ordered Hf$_{0.25}$Zr$_{0.5}$Ti$_{0.25}$Se$_2$ [I$\bar{4}$2m, #121] by SevenNet-0+D3(BJ) (machine-learned potential) (remark: without LO-TO splitting) → top optical phonon 243 cm⁻¹
Sb$_2$Te$_3$ [R$\bar{3}$m, #166] by PET-OMat-S+D3(BJ) (machine-learned potential) (remark: without LO-TO splitting) → top optical phonon 161 cm⁻¹ [observed: highest zone-centre phonon 165 cm⁻¹ (rhombohedral, Raman spectroscopy)]